Simulation summary

compound & symmetry & case & theory & remark & work function [eV] & expt. \\
\hline
C54 TiSi2 & Fddd & (100) surface, 9.5 Å film & r2SCAN+D3(BJ) & - & 3.95 & TiSi2 (Fddd): work function = 3.95 eV \\
MnCo$_{3}$ intermetallic & Pm-3m & (1 1 1) facet, 3.9 Å film & optB86b-vdW & doubtful & 5.37 & - \\
AuSn$_{2}$ intermetallic & I4/mmm & (0 0 1) facet, 19.4 Å film & DFT-LDA & - & 4.56 & - \\
Al$_{4}$P$_{2}$AsSb & R3m & (11-20) facet, 6.0 Å film & DFT (PBEsol) & - & 5.15 & - \\
Zn3SiSe & P3m1 & sheet, 3 layers & r2SCAN+rVV10 & doubtful & 4.76 & - \\
HfTiGeSi$_{3}$ & C2 & (1 0 0) facet, 6.5 Å film & DFT (PBEsol) & - & 4.19 & - \\
Sc2Co & I4/mcm & (101) surface, 8.4 Å film & r2SCAN meta-GGA & - & 3.46 & - \\
AlSb (aluminum antimonide) & Cmcm & (1 0 0) facet, 8.2 Å film & PBE+D4+SOC & - & 4.50 & AlSb (zincblende, F-43m): work function = 4.86 eV \\
Sc$_{2}$ZnPb intermetallic & P4/mmm & (1 1 0) facet, 9.8 Å film & DFT (PBE) & - & 3.91 & - \\
AuCu3-type ScIn3 & Pm-3m & (111) surface, 12.9 Å film & PW91 & - & 3.84 & - \\
L12 PtNi$_{3}$ & - & (1 1 1) facet, 6.2 Å film & DFT (PBEsol) & - & 5.30 & - \\
Li$_{3}$In intermetallic & Fm-3m & (1 1 0) facet, 7.0 Å film & DFT (PBE) & - & 3.45 & - \\
PaSO & F-43m & (1 1 0) facet, 10.5 Å film & r2SCAN meta-GGA & doubtful: the cells may differ in a second way, such as a distortion that only some of them made, so their differences needn't come from the stated change & 3.46 & - \\
C1b MnCoSb & - & (1 1 0) facet, 6.2 Å film & DFT (PBE) & - & 4.36 & - \\
CaMg$_{2}$ intermetallic & - & (10-10) slab, about 11 Å thick, with Sr for the outermost Ca & DFT (PBEsol) & - & 2.90 & - \\
Th2Al & I4/mcm & (101) surface, 11.2 Å film & DFT (PBEsol) & - & 3.31 & - \\
Mo4ReS10 & Cm & sheet, 2 layers & vdW-DF-cx & - & 4.24 & - \\
MgSiP$_{2}$ & R-3m & (10-10) facet, 7.1 Å film & DFT-LDA & - & 4.88 & - \\
TiSnS$_{2}$Se$_{2}$ & - & nanosheet & r2SCAN meta-GGA & doubtful & 6.05 & - \\
FeB & Pnma & (001) surface, 4.0 Å film & DFT (PBEsol) & - & 4.88 & FeB (Pnma): work function = 3.6 eV \\
B20 MnSi & - & (0 0 1) facet, 9.0 Å film & DFT-LDA & - & 4.27 & - \\
CoCu$_{2}$ intermetallic & P-3m1 & (0001) facet, 19.0 Å film & DFT (PBE) & - & 4.87 & - \\
Au$_{3}$Mg$_{2}$ intermetallic & P-3m1 & (0001) facet, 5.6 Å film & DFT-LDA & - & 4.11 & - \\
Pb$_{3}$Si$_{2}$C & I-4m2 & (1 0 0) facet, 4.1 Å film & r2SCAN+rVV10 & - & 4.66 & - \\
AuCuSn$_{2}$ intermetallic & P-3m1 & (11-20) facet, 8.5 Å film & DFT (PBEsol) & - & 4.55 & - \\
dhcp Al & P63/mmc & (0001) surface, 16.5 Å film & DFT-LDA & - & 4.43 & Al (Fm-3m): work function = 4.28 eV (clean metal electrode) \\
Ta2WN3 & P-62m & (10-10) surface, 13.4 Å film & DFT (PBEsol) & - & 4.64 & - \\
Pd & - & (10-10) slab, about 14 Å thick, with Ru for the outermost Pd & DFT (PBE) & - & 4.84 & - \\
Sc4S3Se3 & - & Pb substituting for Sc (next to 4 S and 2 Se) in a sheet, 1 in 8 & HSE06 hybrid DFT & doubtful & 5.92 & - \\
AuCuFe2Bi2 & - & (001) film, about 8 Å thick, with P for the outermost Bi & DFT (PBEsol) & - & 4.39 & - \\
NbSe$_{2}$ (niobium selenide) & P6$_{3}$/mmc & nanosheet, 2 layers & PBE+D3(BJ) & - & 5.55 & NbSe2 (P63/mmc): work function = 5.9 eV \\
TiBr$_{3}$ (titanium bromide) & - & nanosheet & DFT (PBEsol) & - & 5.00 & - \\